* beta-cristobalite silicon(IV) oxide [#122], shear strain of +3% between the [110] and [001] directions: HSE06 (remark: without LO-TO splitting) ω_max(Γ) 1163 cm^-1 [expt.: unstrained SiO2 (P42/mnm): highest zone-centre phonon 966.2 cm⁻¹ (Raman)]
* HfMoSe2Te2 [#164], in the HfZrSe2Te2 lattice: HISS calculated minimum direct energy gap 0.788 eV
* WPtS2Se2 [#12]: rVV10 (remark: doubtful: it relaxed to a cell whose proportions differ from the given one's by over 8%) cell volume per atom 20.9 A^3/atom
* C49-titanium disilicide, -1% isotropic strain within the (100) plane: HISS calculated bandgap energy 0.00 eV [expt.: unstrained TiSi2 (C49, Cmcm): band gap 0 eV (metallic, no gap)]
* V6Mo3ZnW2 [#71]: HSE03 cell volume per atom 14.1 A^3/atom
* La3Pt6CuAu2 [#12]: BEEF-vdW density of electronic states g(E) within roughly 0.4 eV on either side of the Fermi level 0.327 states/eV per atom
* TiGeSi [Imm2]: WC density of electronic states g(E) within roughly 0.2 eV on either side of the Fermi level 0.519 states/eV per atom, mean Fermi speed 5.681 10⁵ m/s
* ordered BeS0.5Se0.5 [#122], ε_[100] = -0.8%, uniaxial: PBEsol cell volume per atom 15.4 A^3/atom
* ScV3O4Cl4 [#42]: MS1 calculated bandgap energy 0.89 eV
* Na2TlInBr4 [#10]: HSE06 cell volume per atom 32.3 A^3/atom
* Hf2Sn [#140]: PET-OMat-S (machine-learned potential) incompressibility 109 GPa
* ZnIn2ZrN4 [#82]: GW (G0W0 from HSE06) calculated minimum direct energy gap 3.057 eV
* FeCoSi2 [#12]: PBEsol total magnetic moment per atom 0.23 μB per atom
* LaAuAl5 [#123]: HSE06 calculated bandgap energy 0.00 eV
* KAuH3 [#139]: PBEsol cell volume per atom 13.5 A^3/atom
* FrCdCl3 [#221], shear strain of +0.75% between the [110] and [001] directions: SG4 calculated minimum direct energy gap 2.137 eV
* NiCu4 [#87], +2.4% isotropic strain within the (001) plane: HSE06 (remark: without LO-TO splitting) ω_max(Γ) 220 cm^-1
* Mg2CdZnS4 [#115]: r2SCAN ε(0) 7.5
* Sr2OI2 [#72]: LDA calculated bandgap energy 3.06 eV
* CaAg2Sn3 [P6/mmm], on the lattice of BaAg2Sn3: PBEsol mean distance to the closest neighbouring atom 3.026 angstrom, average nearest-neighbor distance at the 18-coordinate Ca site 3.814 angstrom
* ZnInGaSe3Te [#1]: rMGGAC m_e* 0.22 m_0
* In5N2PAs2 [Cm]: LDA (remark: doubtful: it includes the strain energy of another functional's geometry) E_f -0.07 eV per atom
* MgCa2F6 [#162]: PBEsol lowest zone-center optical phonon frequency (negative if imaginary) -63.74 cm^-1, mean electronic dielectric constant ε_∞ 2.184, long-wavelength index of refraction (isotropic average) 1.478
* HfMo3C2N2 [#164]: PBEsol mass per unit volume 10.23 g/cm3, mean distance to the closest neighbouring atom 2.179 angstrom, cell length a 2.916 angstrom, unit-cell parameter c 11.43 angstrom, average nearest-neighbor distance at the 6-coordinate Hf site 2.328 angstrom